- GaTi2N MAX phase: revTPSS bulk modulus 172 GPa [observed: bulk modulus = 189 GPa (hexagonal, fit to compression data up to about 50 GPa)]
- cubic sodium chlorate: MS2 bulk modulus 29 GPa [observed: bulk modulus = 25.6 GPa (298 K, adiabatic)]
- BaMn2P2 (space group I4/mmm): B3LYP bulk modulus 48 GPa
- rock-salt hafnium nitride: RPBE bulk modulus 251 GPa [observed: bulk modulus = 306 GPa (rock salt, from single-crystal elastic constants)]
- rock-salt niobium monocarbide: optB88-vdW bulk modulus 300 GPa [observed: bulk modulus = 281 GPa (powder, synchrotron X-ray diffraction in a diamond anvil cell to 38 GPa)]
- siderite (iron carbonate) (space group No. 167): LDA, Reuss's bound, as under hydrostatic pressure bulk modulus 132 GPa [observed: bulk modulus = 117 GPa (siderite, 300 K)]
- pyrite-type PtSb2 (space group Pa-3): r2SCAN+D4 bulk modulus 122 GPa
- zinc-blende indium arsenide (space group No. 216): r2SCAN meta-GGA bulk modulus 57 GPa [observed: bulk modulus = 57.2 GPa]
- thallium arsenic selenide (space group No. 160): r2SCAN meta-GGA bulk modulus 18 GPa
- CoBr2 (space group P-3m1): optB86b-vdW, Reuss's bound, as under hydrostatic pressure bulk modulus 22 GPa [observed: bulk modulus = 24.9 GPa]
- antifluorite sodium sulphide (space group No. 225): PET-OMAD, Reuss's bound at 300 K, on a structure that the potential relaxed and DFT didn't bulk modulus 27 GPa [observed: bulk modulus = 49.4 GPa (antifluorite, isothermal, literature value used as model input)]
- A7 antimony: r2SCANh bulk modulus 35 GPa [observed: bulk modulus = 38.3 GPa (298 K, isothermal)]